Calculated properties

orthorhombic SiO2 (silica) in Imma was studied in PBEsol, where its heat of formation equals -2.88 eV per atom. Measurements on SiO2 (cristobalite) find a formation enthalpy of -909.5 kJ/mol (298 K, marked uncertain).
orthorhombic Ge3 Si7 W5 in Fmm2 ((001) biaxial strain, ε = +1.5%) was studied in PBE, where its density of states within about 0.4 eV of the Fermi energy equals 0.173 states/eV per atom, its E(ε) − E(0) equals 8.763 meV per atom and its average in-plane stress (tensile positive) equals 6.545 GPa.
Within MACE-MPA-0 (machine-learned potential), tetragonal barium titanate (-0.5% axial strain in the [001] direction) (remark: without LO-TO splitting) is found to have a top zone-centre optical mode of 546 1/cm. When unstrained BaTiO3 (P4mm) is measured, the highest zone-centre phonon is 515 cm⁻¹ (single crystal, Raman).
orthorhombic sodium tetrafluoroborate ((001) biaxial strain, ε = -1%) was studied in HSE06@PBE, where its calculated bandgap equals 10.18 eV.
orthorhombic Ge3 Si5 in Amm2 ((100) plane strained biaxially by +2%, remaining dimensions unchanged) was studied in r2SCAN, where its calculated direct band gap equals 0.698 eV.
orthorhombic Ag1 Ga1 Mn1 O4 in Cmcm was studied in r2SCAN, where its maximum spin magnetic moment on a single atom equals 3.610 μ_B.
YScInAlO6 in R3 (+3% uniaxial strain along [1-100], other dimensions held) was studied in PBEsol, where its calculated direct band gap equals 3.500 eV.
Within LAK, rhombohedral As3 In4 P1 in R3m (remark: doubtful: it includes the strain energy of another functional's geometry) is found to have a heat of formation of -0.43 eV per atom.
orthorhombic Mo1 Nb1 S8 W2 in Pmm2 ((010) biaxial strain, ε = +3%) was studied in GFN1-xTB (tight binding), where its density of states within about 0.4 eV of the Fermi energy equals 0.345 states/eV per atom, its E(ε) − E(0) equals 18.43 meV per atom and its average in-plane stress (tensile positive) equals 5.334 GPa.
A 2D slab of Mo3 S6 Se2 Ti1 (biaxial in-plane strain ε = +3%) was studied in PBEsol (remark: doubtful: the gap is so narrow that the bands may be crossed or inverted), where its calculated direct band gap equals 0.152 eV.
rhombohedral C1 Hf1 N1 V1 in R3m (at the lattice parameters of TiHfCN) was studied in PBE, where its density of states within about 0.2 eV of the Fermi energy equals 0.509 states/eV per atom and its Fermi-surface average of v_F equals 3.612 10⁵ m/s.
orthorhombic Al4 Ta1 Ti1 in Amm2 ((010) biaxial strain, ε = +2%) was studied in PBE, where its volume equals 16.5 Å3/atom.
cubic ZnO (zinc oxide) in F-43m was studied in r2SCAN (remark: doubtful: it includes the strain energy of another functional's geometry), where its ΔE relative to the WZ phase equals 9.69 meV per atom.
trigonal S4 Sn1 Zr1 in P-3m1 was studied in r2SCAN+D3(BJ), where its D_calc equals 4.105 g/cm³, its mean nearest-neighbour (NN) spacing equals 2.566 Å, its lattice constant a equals 3.664 Å and its average of the 6 shortest interatomic distances from the Sn site equals 2.570 Å.
MnSe in Cmcm was studied in PBEsol, where its maximum spin magnetic moment on a single atom equals 3.931 μ_B.
Within r2SCAN, trigonal Si3 Sn1 in P3m1 ((0001) biaxial strain, ε = -1.6%) (remark: doubtful: the gap is so narrow that the bands may be crossed or inverted) is found to have a calculated direct band gap of 0.536 eV.